{"compound": "L10 PtZn", "space_group": "P4/mmm", "method": "rev-vdW-DF2", "remark": "not checked against measurements", "heat of formation at 298 K from harmonic phonons [eV atom⁻¹]": -0.559}
{"compound": "H loss from cyclo[C(CHCH₂)CHCHCHCHCH]* to the surface, giving cyclo[C(CHCH)CHCHCHCHCH]* + H*, on Mo(111)", "method": "harmonic transition-state theory on optB88-vdW//rev-vdW-DF2", "remark": "the same calculation in rev-vdW-DF2 missed its lab check on barriers", "log10 kf(200 °C) in s⁻¹": 5.0, "log10 kf(300 °C) in s⁻¹": 6.3, "log10 kf(400 °C) in s⁻¹": 7.3, "common logarithm of the rate constant of the back reaction in s⁻¹ per site, at 300 °C and unit coverages": 5.7, "reactive sticking coefficient at 300 °C (log10)": 0.0}
{"compound": "polar orthorhombic (Pca21) Hf0.5Zr0.5O2 with Mg on 3.12% of the cation sites and compensating vacancies on 1.56% of the O sites", "system": "(111) film at -3% biaxial strain, one quasi-random Zr16Hf15MgO63 cell, uniform polarization reversal with oxygen crossing the cation planes, through Pbcm", "method": "HSE06 on r²SCAN+rVV10 geometries", "calculated Eg (at the transition state) [eV]": 5.13}
{"compound": "tetragonal Pt₃Al", "space_group": "P4/mbm", "method": "RPBE//rev-vdW-DF2", "formation energy [eV atom⁻¹]": -0.69, "measured": "formation enthalpy -280 kJ/mol (quoted from the de Boer 1988 and Pretorius 1991 compilations)"}
{"compound": "the product complex of the gas-phase reaction Si(CH3)3(NHSi(CH3)3) + SiF(OH)(OSiH3)2 → Si(CH3)3(OSiF(OSiH3)2) + Si(CH3)3(NH2)", "system": "singlet; second reactant: a molecular model of a silanol beside a fluoride; surface modeled: silica", "method": "ωB97M-V//ωB97X-D3(BJ)", "remark": "not checked against measurements", "enthalpy relative to the separated reactants at 298 K [kJ/mol]": -89.8}
{"compound": "a-Al₂O₃ with a surface OH coverage of 7.2 per nm²", "system": "MoCl5 adsorbed on a full inhibitor layer of butylsilane (bound by SiH3(nBu) + H* → SiC4H11* + H2; 2.7 per nm²), less one molecule per cell,, A = 1.11 nm², P = 10 Pa", "method": "transition-state theory on HSE06-D3(BJ)//r²SCAN+rVV10", "remark": "not checked against measurements; one patch of a glass that a learned potential made; the slab has a lower form; with estimated vibrations", "log10 θeq of the intact molecule at 400 °C, neglecting reactions": -3.8}
{"compound": "amorphous SiO2 with 4.1 OH per nm²", "system": "reaction O-H* + Ru(chd)(CO)3 → O-Ru(CO)3(chd·H)* (Ru(chd)(CO)3 = tricarbonyl(1,3-cyclohexadiene)ruthenium) at a full inhibitor layer of butylphosphonic acid (bound by BuPO3H2 + OH* → PC4H10O3* + H2O; 3.4 per nm²), less one molecule per cell,, 1.45 nm² cell, gas at 10 Pa", "method": "transition-state theory on HSE06-D3(BJ)//r²SCAN+rVV10", "remark": "not checked against measurements; one patch of a glass that a learned potential made; the slab has a lower form; with estimated vibrations", "lg(k/s⁻¹) for the reaction starting from the adsorbed state, 250 °C": -13.6}
{"compound": "gaseous Ba(dmae)2", "system": "dmae: 2-dimethylaminoethoxo", "method": "PBE0-D3(BJ)", "central-atom-to-ligand Ba-O distance [Å]": 2.341, "central-atom-to-ligand Ba-N distance [Å]": 2.878, "IAO charge on the central Ba [e]": 1.88, "q(Ba) of the central atom from Bader analysis [e]": 1.55}
{"compound": "interstitial H in non-crystalline In-Ga oxide of metal ratio In:Ga = 1:2", "system": "model 7 (180 atoms/cell), Fermi level at EC, reservoir ½H₂", "method": "HSE", "remark": "a learned potential made the glass; not checked against measurements", "min. E_f over sites (charge state +1) [eV]": -0.83, "formation energy of the charge -1 defect at its most stable site, with only hydrides counted in the -1 state [eV]": 0.56, "formation energy E_f at the most favorable site for OH with two neighboring trapped electrons at charge -1 [eV]": 0.17}
{"compound": "the gas-phase dissociation Sn(CF3)⁻ → Sn⁻ + CF3", "method": "ωB97M-V//ωB97X-D3(BJ)", "remark": "not checked against measurements", "reaction energy for dissociation at 0 K [eV]": 2.89}
{"compound": "Ru", "space_group": "P6₃/mmc", "system": "atomic C_ads on the (0001) face, close-packed A step (square-faceted riser), non-reconstructed (011̄9) vicinal with terraces of mean width 10.5 Å bounded alternately by A and B steps, C midway between steps at an hcp hollow site with 3 terrace Ru neighbors, line density 1 C per 8.1 Å of step", "method": "GGA-PBEsol", "remark": "converged only to about 0.04 eV", "change in work function (Φ − Φ_clean) [eV]": 0.06}
{"compound": "β-Si₃N₄", "system": "silicon-site aluminum adjacent to oxygen in an interstitial position, +1 charge state, S = 1, near-C1 symmetry", "method": "PBEsol on HSE06 geometries", "total net spin on aluminum atoms [electrons]": 0.00, "total net spin on nitrogen atoms [electrons]": 1.65, "total net spin on oxygen atoms [electrons]": 0.33, "total net spin on silicon atoms [electrons]": 0.02}
{"compound": "amorphous InGaZnO4 (cooled at 270 K/ps)", "system": "O atom (bonded to 4 Zn; 2.61 Å from the defect) at an O vacancy holding one H (charge -1; as H on metal; the missing O was bonded to 2 In and 1 Ga; nearest metals Zn at 1.7 Å, In at 2.0 Å, In at 2.5 Å, Zn at 3.0 Å and Ga at 3.5 Å)", "method": "LAK on r²SCAN geometries", "remark": "such values missed their lab check; a learned potential made the glass; it may ionize in a larger cell; metals trap two of the electrons, and in HSE06 such forms are almost never as stable as charge +1", "C_Q(¹⁷O) [MHz]": -2.65}
{"compound": "cross-layer V_Se–V_Se divacancy in free-standing monolayer 1T-ZrSe₂", "method": "HSE", "remark": "a further charge may be stable", "stable charge state at midgap Fermi level [e]": 2, "most positive stable charge state [e]": 2, "minimum stable charge state [e]": 0.00}
{"compound": "gas-phase reaction HfBr3 → HfBr2 + Br", "method": "PBE0-D3(BJ)", "remark": "not checked against measurements", "BDE at 298 K [kJ/mol]": 440.0, "entropy change of the reaction at 298 K and 1 bar [J/(mol K)]": 122}
{"compound": "B1 MgO", "system": "magnesium-site rhodium, charge state +1", "method": "r²SCAN", "isotropic on-site force constant of Rh [eV/Å²]": 32.1}